Calculated properties

formula	space group	case	measured	theory	remark	result
Hg2MgZn3S6	Cm	shear strain of +6.75% between the [001] and [010] directions	-	r2SCAN	without LO-TO splitting	highest zone-center phonon 362 cm⁻¹
MnPd5	P-62m	-	-	PBEsol	not the ground state	elastic constant C13 132.4 GPa; elastic constant C33 293.0 GPa; elastic constant C44 49.46 GPa; largest spin moment on one atom 3.954 μB; Poisson's ratio (Hill average) 0.369; longitudinal speed of sound in a polycrystal 4.761 km/s
Nb3Pt2	I4/mmm	-	-	HSE06	-	bulk modulus 238 GPa
L21 ScCo2Sn	-	at a pressure of 20 GPa	ScCo2Sn (Fm-3m) at ambient pressure: volume 14.81 Å³/atom (diffraction)	OFR2	-	volume 13.0 Å³ per atom
Li5BrI4	I4/mmm	-	-	PBEsol	-	electron effective mass 0.32 electron masses
Zn3Al2O6	R3m	-	-	r2SCAN	-	volume 10.4 Å³ per atom
V2TaSn	Cmcm	-1.5% biaxial strain in the (001) plane	-	rev-vdW-DF2	-	density of states within about 0.2 eV of the Fermi level 0.901 states/eV per atom
Mo5W3	P4/mmm	on the lattice of Ta5W3	-	vdW-DF-cx	-	density of states within about 0.2 eV of the Fermi level 0.545 states/eV per atom
MgRh5	R32	-1.2% (0001) biaxial strain	-	HSE06	-	calculated band gap 0.00 eV
MgDy2Co2	Immm	at a pressure of 1.5 GPa	-	PET-OMat-S (machine-learned potential)	without LO-TO splitting	highest zone-center phonon 277 cm⁻¹
Pt3Pd3Ag3InGa2	Cmm2	-	-	PET-MAD-S 1.6 (machine-learned potential)	-	transverse speed of sound in a polycrystal 1.871 km/s; elastic Debye temperature 249.1 K
AuCu2Zn	I4/mmm	-	-	r2SCAN	-	phonon-limited resistivity at 300 K 4.1 μΩ cm
Ir2MnAl	P4/mmm	-	-	WC	-	density of states within about 0.2 eV of the Fermi level 0.639 states/eV per atom; mean Fermi velocity 2.800 10⁵ m/s; spin polarisation near the Fermi level 86.95 %; largest spin moment on one atom 3.554 μB
Ag2AuIn	P4/mmm	-	-	r2SCAN-L	-	density of states within about 0.2 eV of the Fermi level 0.294 states/eV per atom; mean Fermi velocity 11.92 10⁵ m/s
Nb2MoRu	P4/mmm	-	-	PBEsol	-	elastic Debye temperature 427.8 K
Mg3CuAl3Si2	P-62m	-	-	PET-OMat-S (machine-learned potential)	-	formation energy -0.13 eV per atom
Ni4Au	C2/m	-	-	HSE06	doubtful: the run may have ended in a false, metastable or unconverged electronic or spin state; without LO-TO splitting	highest zone-center phonon 313 cm⁻¹
In2S3 (indium(III) sulfide)	C2/m	+2% (001) biaxial strain	unstrained In2S3 (I41/amd): band gap 2.1 eV	HSE06	-	calculated band gap 1.78 eV
HfAuNiZn	F-43m	-	-	PBEsol	-	volume 15.4 Å³ per atom
La2AuO2	I4/mmm	in the unit cell of Y2AuO2	-	r2SCAN	-	density of states within about 0.2 eV of the Fermi level 0.305 states/eV per atom; Drude plasma energy (mean over directions) 3.428 eV; Drude plasma energy (in the basal plane) 4.170 eV; Drude plasma energy (along c) 0.683 eV; resistivity times mean free path, ρλ (mean over directions) 22.78 10⁻¹⁶ Ω m²; resistivity times mean free path, ρλ (in the basal plane) 15.37 10⁻¹⁶ Ω m²
Cu3Zn2Al	Cmmm	-	-	HSE06	-	lowest optical phonon at the zone centre (negative if imaginary) 23.59 cm⁻¹
Cu2ZnSiS4	Pmn21	-	smallest direct gap 3.32 eV (wurtz-stannite, 300 K)	evGW0@r2SCAN	-	calculated smallest direct gap 2.461 eV
NaYSe2	R-3m	on the lattice of NaInSe2	-	HSE06@PBE	-	calculated band gap 2.47 eV
ZrSi3C4	R3m	-	-	r2SCAN	-	calculated band gap 1.31 eV